DFT results

A neutral Cu interstitial in WMoSe4 (P-6m2) (24-atom cell, from the pure elements) was studied in PBE+D3(BJ), where its formation energy equals 1.94 eV.
When SiO2 (amorphous) is measured, the mean surface energy is 0.26 J/m² (296 K, total surface energy, anhydrous, heat of solution). The (100) surface of stishovite (SiO2) (P42/mnm) (10.5 Å film) was studied in LAK (remark: doubtful: it includes the strain energy of another functional's geometry), where its surface energy equals 1.28 J/m².
Mg6CdHgF16 (C2/m) was studied in PBEsol, where its energy of mixing from Mg3CdF8 and Mg3HgF8 in the P2/m structure equals 0.746 meV/atom.
The (1 1 0) surface of GaLi2PTe (No. 123) (10.1 Å slab) was studied in PET-OMAD-S (machine-learned potential), where its surface energy equals 0.33 J/m².
An arsenic atom occupying a sulfur lattice site in a sheet of Hf3Se5S (1-in-4 replacement) was studied in r2SCAN (remark: doubtful), where its work function equals 6.12 eV.
The (11-20) surface of TaGe2Sb (No. 160) (5.5 Å slab) was studied in r2SCAN, where its work function equals 4.43 eV.
Within PBE+D3, a neutral missing silicon atom in CaSi2 (No. 212) (Si-rich limit, 24-atom supercell) (remark: doubtful: it includes the strain energy of another functional's geometry) is found to have a formation energy of 0.94 eV.
Within PET-MAD-S 1.6+D3(BJ) (machine-learned potential), HgCd3Se2S2 (No. 6) is found to have a shear modulus (Hill average) of 14.42 GPa, a Young's modulus (Hill average) of 39.82 GPa, a highest zone-centre vibration of the computed cell of 273.4 cm⁻¹ and an energy of mixing from Cd3HgSe4 and Cd3HgS4 in the Pm structure of 3.113 meV/atom.
The (001) surface of Al4GeO8 (C2/m) (15.2 Å film) was studied in PBE, where its ionization energy equals 6.59 eV.
Experiment gives Mn (bcc) a work function of 4.1 eV. The (0001) surface of hcp Mn (P63/mmc) (12.0 Å film) was studied in PBE (remark: doubtful), where its work function equals 4.94 eV.
The (1 0 0) surface of RbCsO2 (No. 44) (10.5 Å slab) was studied in r2SCAN, where its electron affinity equals 0.66 eV.
Within PBE0@PBE, a freestanding sheet of SnCdI3Br (No. 8) (1-layer) (remark: doubtful) is found to have an electron affinity of 3.33 eV.
Within PBEsol, a neutral B-on-Ga antisite in calcite-type GaBO3 (R-3c) (40-atom cell) is found to have a theoretical widest gap near the Fermi level of 3.739 eV and a theoretical gap between filled and empty levels of 3.739 eV.
In experiments on Rh2BaAs2 (I4/mmm), a = 4.056, c = 12.797 Å (tetragonal ThCr2Si2 type, 293 K, single crystal X-ray diffraction). Within PBEsol, ThCr2Si2-type Rh2BaAs2 is found to have a lattice constant a of 4.026 Å and a lattice constant c of 12.82 Å.
Ti2CN (No. 123) was studied in r2SCAN, where its density of states within about 0.4 eV of the Fermi level equals 0.294 states/eV per atom.
A palladium atom occupying a copper lattice site in Ga2AgCuSe4 (No. 82) (1-in-4 replacement) was studied in LDA, where its net spin moment of the cell equals 0.990 μB and its largest spin moment on one atom equals 0.434 μB.